Computed values

HSE06 predicts that Ti replacing Sn in rhombohedral SnSb2Te4 (space group R-3m) (1 in 4) has a calculated E_LUMO − E_HOMO of 0.110 eV, a total spin magnetic moment of the cell of 2 Bohr magnetons and a largest single-site spin moment (m_max) of 1.498 Bohr magnetons. HISS predicts that rhombohedral CaPd2NiGa4(10-10) surface (space group R-3m) (3.6 Å film) has a D(E) averaged from about 0.2 eV below to about 0.2 eV above EF of 0.478 states/eV per atom. sX-LDA gives monoclinic Cs2SnHg2Te4(010) surface (space group C2/m) (7.0 Å film) a calculated minimum direct band gap of 1.492 eV. HSE06 predicts that vanadium replacing Ge in rutile GeO2 (space group P4_2/mnm) (1 in 8) has a calculated maximum bandgap in the neighbourhood of the Fermi energy of 3.309 eV, a calculated E_LUMO − E_HOMO of 3.309 eV, a total spin magnetic moment of the cell of 1 Bohr magnetons and a largest single-site spin moment (m_max) of 0.869 Bohr magnetons. As measured, undoped GeO2 (rutile, P42/mnm) has a band gap of 4.6 eV (single crystal, spectroscopic ellipsometry). HSE06 predicts that Te replacing S (next to 1 S) in monoclinic BaPd2S4 (space group P2_1/m) (1 in 32) has a lattice parameter a of 6.748 angstrom, a b-axis lattice constant of 6.850 angstrom, a lattice parameter c of 7.260 angstrom, an average distance from the impurity site to its closest neighbour of 2.453 angstrom and an atomic volume change ΔΩ/Ω0 of 0.880 %. r²SCAN gives Mn substituting for Ru (7-fold site) in Ru3Co4Ge2Si2 (space group P3m1) (1 in 9) a lattice parameter a of 3.957 angstrom, a lattice parameter c of 10.54 angstrom, an average distance from the dopant site to its 7 nearest neighbors of 2.481 angstrom and an atomic volume change ΔΩ/Ω0 of 0.182 %. PBEsol predicts that Zn replacing Pd (next to 2 Fe, 4 Pd and 6 Pt) in monoclinic Fe2Pt5Pd5 (space group C2/m) (1 in 15) has a D(E) averaged from about 0.4 eV below to about 0.4 eV above EF of 0.934 states/eV per atom, a spin polarization near EF of -12.63 %, a total spin magnetic moment of the cell of 26.17 Bohr magnetons and a largest single-site spin moment (m_max) of 3.240 Bohr magnetons. r²SCAN gives neutral Hg on the Cu site in tetragonal Cu2HgO4 (space group I4_1/amd) (28-atom cell) a mean radial shift ⟨Δr⟩ of the defect's first neighbours (negative if inward) of 0.279 angstrom and a largest host-atom relaxation distance of 0.302 angstrom.